Crystal	Symmetry	experiment	Functional	Result
Tl-2212 (Tl-2212)	-	a = 3.855 Å (Tl-2212, tetragonal)	PBEsol	unit-cell edge length a 3.814 angstrom; cell length c 29.788 angstrom
stannite Cu2CdSnSe4	I-42m	a = 5.826 Å (tetragonal)	r²SCAN+rVV10	unit-cell edge length a 5.824 angstrom; cell length c 11.403 angstrom
RbC8 (rubidium graphite)	Fddd, no. 70	a = 4.926, b = 8.532, c = 22.471 Å (X-ray diffraction, on the paper's own axes)	optB86b-vdW	unit-cell edge length a 4.967 angstrom; lattice constant b 8.604 angstrom; cell length c 22.375 angstrom
orthorhombic europium(III) fluoride	-	a = 6.623, b = 7.018, c = 4.396 Å (293 K, X-ray diffraction, on the paper's own axes)	r²SCANh	unit-cell edge length a 6.630 angstrom; lattice constant b 7.000 angstrom; cell length c 4.366 angstrom
Ba3GeS5	Pnma, no. 62	a = 12.053, b = 9.55, c = 8.598 Å (296 K, diffraction, on the paper's own axes)	PBE	unit-cell edge length a 12.152 angstrom; lattice constant b 9.611 angstrom; cell length c 8.737 angstrom
rock-salt yttrium monosulfide	-	a = 5.487 Å (diffraction)	HSEsol	unit-cell edge length a 5.458 angstrom
Ba3Sr2Ti5O15	C2/m, no. 12	-	HSEsol	unit-cell edge length a 16.594 angstrom; lattice constant b 5.536 angstrom; cell length c 6.780 angstrom; lattice angle β 105.80 deg
AlO(OH) (aluminum oxyhydroxide)	Pmn21, no. 31	a = 2.83 Å (single crystal, 295 K, single-crystal X-ray diffraction, on the paper's own axes)	r²SCAN0	unit-cell edge length a 2.812 angstrom; lattice constant b 4.209 angstrom; cell length c 4.684 angstrom
zinc-blende InSb	F-43m	a = 6.479 Å (zincblende)	PBEsol	unit-cell edge length a 6.518 angstrom
manganese aluminate spinel	Fd-3m, no. 227	a = 8.241 Å (spinel)	BEEF-vdW	unit-cell edge length a 8.293 angstrom
Cu2ZnSnSe4	I-42m	a = 5.688, c = 11.401 Å (powder XRD)	vdW-DF3-opt2	unit-cell edge length a 5.717 angstrom; cell length c 11.442 angstrom
YCd4O(BO3)3	Cm, no. 8	-	revPBE	unit-cell edge length a 8.091 angstrom; lattice constant b 16.105 angstrom; cell length c 3.556 angstrom; lattice angle β 100.56 deg
PrRu4P12	Im-3	a = 8.052 Å (filled skutterudite)	AM05	unit-cell edge length a 8.009 angstrom
alpha-iron tetraphosphide	-	-	PBEsol	unit-cell edge length a 4.569 angstrom; lattice constant b 13.553 angstrom; cell length c 6.942 angstrom; lattice angle β 101.48 deg
TiBr2 (titanium dibromide)	P-3m1, no. 164	a = 3.629, c = 6.492 Å (CdI2 type)	HSEsol	unit-cell edge length a 3.806 angstrom; cell length c 6.578 angstrom
MnP-type chromium arsenide	-	a = 5.652, b = 3.465, c = 6.209 Å (powder X-ray diffraction, on the paper's own axes)	OFR2	unit-cell edge length a 5.521 angstrom; lattice constant b 3.634 angstrom; cell length c 6.138 angstrom
AgSbO3 (silver antimonate)	Fd-3m, no. 227	a = 10.32 Å (pyrochlore type, X-ray powder diffraction)	B3LYP	unit-cell edge length a 10.391 angstrom
InAlP2	I-42d, no. 122	-	MS2	unit-cell edge length a 5.683 angstrom; cell length c 11.304 angstrom
cubic barium titanate	-	a = 4.009 Å (cubic perovskite, above the Curie point)	RPBE	unit-cell edge length a 4.055 angstrom
Tm2S3 (thulium(III) sulfide)	Ia-3, no. 206	a = 12.489 Å (diffraction)	revPBE+D3	unit-cell edge length a 12.376 angstrom
nickel orthosilicate spinel	-	a = 8.042 Å (spinel, X-ray powder diffraction)	r2SCAN	unit-cell edge length a 8.040 angstrom
chalcopyrite-type zinc germanium phosphide	-	a = 5.465, c = 10.771 Å (chalcopyrite, 298 K)	optB88-vdW	unit-cell edge length a 5.497 angstrom; cell length c 10.835 angstrom
FeSi-type osmium monosilicide	-	a = 4.729 Å (cubic FeSi type, 300 K)	vdW-DF-cx	unit-cell edge length a 4.759 angstrom
LiBaB9O15	R-3c	a = 10.964, c = 17.033 Å (293 K, diffraction)	PBE0	unit-cell edge length a 11.044 angstrom; cell length c 17.096 angstrom
Cs5P5Se12	P-4, no. 81	a = 13.968, c = 7.546 Å (292 K, diffraction)	revTPSS	unit-cell edge length a 14.192 angstrom; cell length c 7.638 angstrom
Yb2Ni12P7	P-6, no. 174	a = 9.051, c = 3.658 Å (diffraction)	PBEsol	unit-cell edge length a 8.944 angstrom; cell length c 3.600 angstrom
Zn2PN3	Cmc21	a = 9.418, b = 5.44, c = 4.948 Å (powder X-ray diffraction, on the paper's own axes)	optB88-vdW	unit-cell edge length a 9.381 angstrom; lattice constant b 5.485 angstrom; cell length c 4.984 angstrom
V (vanadium)	Im-3m, no. 229	a = 3.03 Å (bcc)	HSEsol	unit-cell edge length a 2.954 angstrom
chalcopyrite zinc germanium arsenide	-	a = 5.67, c = 11.15 Å (diffraction)	RPBE	unit-cell edge length a 5.815 angstrom; cell length c 11.470 angstrom
Li2TiGeO5	P4/nmm, no. 129	a = 6.611, c = 4.437 Å (X-ray powder diffraction)	PBEsol	unit-cell edge length a 6.604 angstrom; cell length c 4.427 angstrom
δ-NaAsSe2	-	a = 5.83, b = 24.27, c = 11.82 Å (diffraction, on the paper's own axes)	r²SCAN0	unit-cell edge length a 5.853 angstrom; lattice constant b 24.470 angstrom; cell length c 11.956 angstrom
BaYb2CuO5	Pnma, no. 62	a = 12.065, b = 5.615, c = 7.057 Å (diffraction, on the paper's own axes)	PBE0	unit-cell edge length a 12.038 angstrom; lattice constant b 5.602 angstrom; cell length c 7.085 angstrom